TiSn(BO3)2 (No. 148) | r2SCAN | E_f -2.50 eV atom⁻¹
Ca3CdS4 (P-43m) | r2SCAN | E_f -1.79 eV atom⁻¹
Zr3O (No. 167) | the RPA on formation and cohesion (on r2SCAN's orbitals) | RPA atomization energy per atom 6.56 eV atom⁻¹
SnWO4 (No. 33) | r2SCAN | atomic volume 13.8 Å³ per atom [expt.: SnWO4 (Pnna): volume 13.65 Å³/atom (diffraction)]